Calculated properties

orthorhombic Co1 Cs1 F4 [Cmcm] | r2SCAN+U | volume: 20 Å³ per atom; vs observed: Co1 Cs1 F4 (I-4c2): volume = 16.69 Å³/atom (diffraction)
tetragonal Be4 Cd1 Te5 [I-4] | DFT-r2SCAN | calculated band gap: 2.5 eV